Simulation summary

r2SCAN predicts that Mn2Ni2SnAs in #122 has a mean atomic volume of 15.8 Å^3/atom.
r2SCAN predicts that Ca2CdPb in Fm-3m has a mean atomic volume of 28.6 Å^3/atom.
r2SCAN+D4 predicts that HfMoO4(TeO3) in R3 has a mean atomic volume of 18.4 Å^3/atom.
r2SCAN+rVV10 predicts that NH4VCl3 in #215 has a mean atomic volume of 13.4 Å^3/atom.
r2SCAN+U gives Co2Mn3O8 in #160 a mean atomic volume of 10.8 Å^3/atom. In the lab, Co2Mn3O8 (Pmn21) shows a volume of 10.16 Å³/atom (diffraction).
r2SCAN+U gives CsK2MnO4 in I-42m a mean atomic volume of 19.8 Å^3/atom.
r2SCAN predicts that NaNbF6 in #225 has a mean atomic volume of 18.2 Å^3/atom.
r2SCAN predicts that BaPd5Sb3 in Cmcm (no spin) has a mean atomic volume of 21.7 Å^3/atom.
r2SCAN+rVV10 gives LiMgZr2 in #148 a mean atomic volume of 21.5 Å^3/atom.
HSE06 gives CaBeSbH in P3m1 a mean atomic volume of 17.2 Å^3/atom.
r2SCAN+rVV10 predicts that BaMgTe2 in I4/mcm has a mean atomic volume of 33.0 Å^3/atom.
r2SCAN+rVV10 gives Tl2MgCl4 in #121 a mean atomic volume of 28.4 Å^3/atom.
r2SCAN+D4 predicts that H2IBrO2 in #2 has a mean atomic volume of 18.9 Å^3/atom.
r2SCAN+U gives LiYVO4 in #129 a mean atomic volume of 11.5 Å^3/atom.
HSE06 gives Ca2TiO4 in #227 a mean atomic volume of 13.4 Å^3/atom.
PBE gives Cs2NaLaF6 in #225 a mean atomic volume of 21.0 Å^3/atom.